First-principles data

| Crystal | Space group | Method | Remark | Result | experiment |
|---|---|---|---|---|---|
| Co1 F5 Pu1 | C2/c | HSE06 | - | theoretical least direct gap 3.88 eV | - |
| Br6 Cs2 Ga1 Np1 | C2/m | HSE06 | - | theoretical least direct gap 3.38 eV | - |
| Cl4 Cs1 Nb1 O1 | C2 | HSE06 | - | theoretical least direct gap 3.85 eV; theoretical band gap with spin-orbit coupling 3.72 eV | - |
| Tl3ZrF7 | R3m | HSE06 | - | theoretical least direct gap 4.57 eV; theoretical band gap with spin-orbit coupling 4.19 eV; theoretical least direct gap with spin-orbit coupling 4.44 eV | - |
| Br3 K2 Rb1 | P-3m1 | r2SCAN+rVV10 | - | theoretical least direct gap 4.96 eV | - |
| GaMoSbO6 | P42nm | HSE06 | - | theoretical least direct gap 2.00 eV | - |
| Br6 Rb1 Sb1 Zn1 | P312 | HSE06 | - | theoretical least direct gap 3.72 eV; theoretical band gap with spin-orbit coupling 3.39 eV; theoretical least direct gap with spin-orbit coupling 3.39 eV | - |
| Bi2 Rb3 Te6 U1 | C2/m | r2SCAN+rVV10 | - | theoretical least direct gap 0.63 eV; theoretical band gap with spin-orbit coupling 0.00 eV | - |
| C5H5ClCuN3O2 | P21/c | HSE06 | - | theoretical least direct gap 1.95 eV; theoretical band gap with spin-orbit coupling 1.85 eV | - |
| wurtzite BN | - | HSE06 | - | theoretical least direct gap 9.95 eV; theoretical band gap with spin-orbit coupling 6.53 eV | BN (hexagonal (h-BN), P63/mmc): smallest direct gap 6.4 eV (film, 300 K, photocurrent spectroscopy); BN (hexagonal, P63/mmc): band gap 5.97 eV (single crystal) |
| Eu2 O7 Sr1 Ti2 | I4/mmm | HSE06 | - | theoretical least direct gap 0.73 eV | - |
| C15H14ClN | Cc | HSE06 | - | theoretical least direct gap 3.42 eV; theoretical band gap with spin-orbit coupling 3.40 eV | - |
| tetragonal SrCrO3 | P4/mmm | HSE06 | - | theoretical least direct gap 0.38 eV | - |
| Cl8 Na1 Rb2 U1 | P2/m | HSE06 | - | theoretical least direct gap 2.31 eV | - |
| Fe1 O5 Pb1 Pu1 | C2/c | HSE06 | - | theoretical least direct gap 2.64 eV | - |
| Cr1 Cs1 H4 | C2/m | HSE06 | - | theoretical least direct gap 2.83 eV | - |
| Fr2WF6 | I4/mmm | HSE06 | - | theoretical least direct gap 2.13 eV | - |
| Dy1 K1 S4 Si1 | P21 | HSE06 | 4f levels left out | theoretical least direct gap 3.92 eV | - |
| K1 Mo1 O6 Te1 | P-31c | r2SCAN | - | theoretical least direct gap 0.91 eV; theoretical band gap with spin-orbit coupling 0.59 eV | - |
| Ba3EuBr8 | I4/mmm | HSE06 | - | theoretical least direct gap 3.78 eV | - |
| Na2WF6 | P42/mnm | HSE06 | - | theoretical least direct gap 2.19 eV | - |
| Rb3Li2F5 | I4/mmm | r2SCAN | - | theoretical least direct gap 7.04 eV | - |
| AlPO4 | P-1 | HSE06 | - | theoretical least direct gap 7.53 eV; theoretical band gap with spin-orbit coupling 7.53 eV | AlPO4 (phase not stated): optical gap 8.1 eV |
| BaNpO2(PO4)·H2O | P21/c | HSE06 | - | theoretical least direct gap 4.13 eV | - |